## W5Ge3 (P63/mcm), -0.5% biaxial strain in the (10-10) plane
r2SCAN results
theoretical band-gap energy: 0.00 eV

## Ta4VN5 (No. 187), -1.6% biaxial strain in the (0001) plane
r2SCAN results
V/N: 10.1 Å^3/atom

## MnZn (No. 221)
PBE results
largest local spin magnetic moment μ_spin: 2.946 Bohr magnetons
expt.: Mn0.50Zn0.50 (alloy, β1, CsCl type, Pm-3m): ordered moment 3.4 μB (for Mn, canted, total Mn moment, neutron diffraction)

## ordered Hf0.5Ti0.5N (No. 156)
PBEsol results
density of states within about 0.4 eV of the Fermi energy: 0.347 states/eV per atom

## C15 NbCr2, -1% biaxial strain in the (111) plane
PET-OMat-S (machine-learned potential) results
energy relative to the unstrained structure: 2.345 meV per atom
average in-plane stress (σxx + σyy)/2 (tensile > 0): -2.745 GPa

## GaVSn2 (No. 160)
LDA results
density of states within about 0.2 eV of the Fermi energy: 0.900 states/eV per atom
Fermi velocity averaged over the Fermi surface: 3.571 10⁵ m/s

## LuScSi2O7 (No. 5)
MACE-MPA-0 (machine-learned potential) results
Hill shear modulus: 69.95 GPa
Hill Young's modulus EH: 182.1 GPa

## BaSrRu2O6 (No. 44), +2% biaxial strain in the (001) plane, other dimensions held
WC results
density of states within about 0.2 eV of the Fermi energy: 0.470 states/eV per atom
degree of spin polarisation around EF: -15.94 %
largest local spin magnetic moment μ_spin: 1.143 Bohr magnetons

## Hf6CN3 (No. 6)
r2SCAN results
density of states within about 0.2 eV of the Fermi energy: 0.375 states/eV per atom

## B2 YZn
LDA results
K0: 72 GPa
expt.: bulk modulus 62 GPa

## Ti3VSi2Ge2 (Pmmm), at 4 GPa
AM05 results
density of states within about 0.2 eV of the Fermi energy: 0.664 states/eV per atom

## hexagonal YPdAl (No. 189)
LAK results
remark: doubtful: it includes the strain energy of another functional's geometry
formation energy per atom: -0.80 eV atom⁻¹

## SnSi3C4 (P-43m), +1% uniaxial strain along [111]
PET-MAD-S 1.6 (machine-learned potential) results
V/N: 11.8 Å^3/atom

## CsBa2AsCl2 (No. 187), +0.75% uniaxial strain along [11-20]
PBE results
theoretical band-gap energy: 1.03 eV

## RuCoPdSi6 (No. 44)
r2SCAN results
remark: doubtful: it includes the strain energy of another functional's geometry
formation energy per atom: -0.32 eV atom⁻¹

## sinoite (Si2N2O)
GW (G0W0 from PBE) results
theoretical band-gap energy: 7.09 eV

## NaSb2NbO6 (No. 99), at 1 GPa
optB86b-vdW results
hole effective mass mh* harmonically averaged over directions: 1.097 m_0

## TaNbCN (No. 174)
PBE results
density of states within about 0.4 eV of the Fermi energy: 0.364 states/eV per atom

## rhombohedral perovskite GaLaO3, +2.4% biaxial strain in the (0001) plane
WC results
theoretical band-gap energy: 2.85 eV
expt.: unstrained GaLaO3 (Pnma): band gap 4.4 eV

## CuMnTe2 (No. 166)
PBEsol results
remark: doubtful: it includes the strain energy of another functional's geometry
formation energy per atom: -0.01 eV atom⁻¹

## Hg7SeSTe5 (No. 8), -0.75% biaxial strain in the (001) plane
optB88-vdW results
theoretical band-gap energy: 0.00 eV

## Co3Ni4Cu3 (P3m1)
PBEsol results
V/N: 10.7 Å^3/atom

## Hf2Ti2VN5 (No. 139), -1% biaxial strain in the (001) plane
PBEsol results
lattice constant a: 3.033 angstrom
cell length c: 21.64 angstrom
theoretical density: 9.571 g/cc
mean distance to the closest neighbouring atom: 2.072 angstrom
smallest first-neighbour distance of titanium: 1.990 angstrom
longest center-to-vertex distance in the Ti coordination polyhedron: 2.280 angstrom

## Gd2Co2Ni7Sn (No. 65)
PBE+U results
V/N: 14.7 Å^3/atom

## Hf3GeO8 (No. 25)
PBE results
remark: doubtful
hole effective mass mh* harmonically averaged over directions: 2.262 m_0

## hexagonal CsMgCl3, +1% biaxial strain in the (0001) plane, other dimensions held
PBE0@PBE results
theoretical band-gap energy: 7.14 eV
expt.: unstrained CsMgCl3 (P63/mmc): band gap 8.5 eV

## In6Se5S, free-standing 2D crystal, -2% uniaxial strain along a shortest lattice vector
r2SCAN results
transverse in-plane strain ε_trans: 0.568 %

## Ta2NbAl9 (Fmmm), +1.6% uniaxial strain along [001], other dimensions held
PBEsol results
density of states within about 0.4 eV of the Fermi energy: 0.189 states/eV per atom
energy relative to the unstrained structure: 3.805 meV per atom
uniaxial tensile stress (negative in compression): 4.689 GPa

## rhombohedral Sb2Te3 (No. 166)
LDA results
V/N: 31.3 Å^3/atom
expt.: volume 31.97 Å³/atom (302 K, diffraction)

## Sr2TiGeO6 (No. 225)
PBEsol+U results
V/N: 11.4 Å^3/atom

## LaTaO2S2 (No. 166)
SevenNet-l3i5 (machine-learned potential) results
K0: 129 GPa

## HfSiO4 (No. 3)
GLLB-SC results
theoretical band-gap energy: 8.34 eV
expt.: HfSiO4 (amorphous): band gap 6.0 eV